First-principles data

Compound, Space group, System, measured, Theory, Calculated band gap [eV]
Ga2SeS, -, sheet, -, hybrid DFT (HSE06), 3.0
Ti2SiGeO8, "Imm2, no. 44", on the lattice of Sn2SiGeO8, -, HSE03, 2.7
Cd2HgTe3, "I-4m2, no. 119", -, -, DFT (r2SCAN), 0.5
Ba3Zr2TiO9, "P-3m1, no. 164", -, -, rSCAN, 3.0
Al2AsSb, "R3m, no. 160", +2% uniaxial strain along [11-20], -, PBE0, 1.6
TiZrS4, P-3m1, on the lattice of HfZrS4, -, r²SCAN+D3(BJ), 0.6
ZnAl, "Pm-3m, no. 221", on the lattice of ZnRh, -, DFT-LDA, 0.0
WMoSe4, P-6m2, +3.6% biaxial strain in the (0001) plane, "Mo0.5W0.5Se2 (monolayer, P63/mmc): optical gap = 1.65 eV (monolayer, 12 K, photoluminescence)", PBE+D3(BJ), 0.5
AlP (aluminium phosphide), "R-3m, no. 166", at 12 GPa, AlP (F-43m) at ambient pressure: band gap = 2.45 eV (300 K), DFT-LDA, 0.3
In3GaS4, -, "sheet, +0.5% biaxial strain in its plane", -, HSE03, 2.6
Ag5AsBr2, "R-3m, no. 166", at 1.5 GPa, -, DFT (r2SCAN), 0.0
NaPSeTe, "R3m, no. 160", -, -, DFT (PBEsol), 0.6
In2AlNAs2, "Imm2, no. 44", +3.6% shear strain between [001] and [010], -, DFT-LDA, 0.0
hexagonal La2O3, P-3m1, +2% biaxial strain in the (0001) plane, unstrained La2O3 (P-3m1): band gap = 5.5 eV (optical edge), DFT (PBE), 3.7
TaMoS2Se2, -, ultrathin sheet, -, DFT (PBE), 0.0
MgCd4S3Se2, "Cm, no. 8", -, -, PBE0@PBE, 1.6
CuPt-type InGaP2, -, -1.5% biaxial strain in the (0001) plane, "unstrained Ga0.5In0.5P (CuPt-ordered, R3m): band gap = 1.85 eV (298 K, ordered alloy, smallest gap observed)", HSE06@PBE, 1.6
MgCdZn2Te4, "Cm, no. 8", -1.5% biaxial strain in the (001) plane, -, HSE06@PBE, 2.0
Na2TaNbO6, "Pm, no. 6", -, -, HSE06@PBE, 4.0
HfZr3Se8, I-42m, -, -, DFT (PBEsol), 0.5
Al2PAs, R3m, "+2.4% biaxial strain in the (0001) plane, other dimensions held", -, HSE06@PBE, 2.1
CaFeOS, "Cmc21, no. 36", -0.5% biaxial strain in the (001) plane, "unstrained CaFeOS (polar hexagonal layered, CaZnOS type, P63mc): band gap = 1.43 eV (powder, diffuse reflectance UV-visible spectroscopy)", DFT (PBE), 0.0
cubic HfO2, Fm-3m, at 4 GPa, HfO2 (phase not stated) at ambient pressure: band gap = 5.9 eV, GW (G0W0@LDA), 5.6
SrHfAs6, "Cm, no. 8", -, -, DFT (r2SCAN), 0.0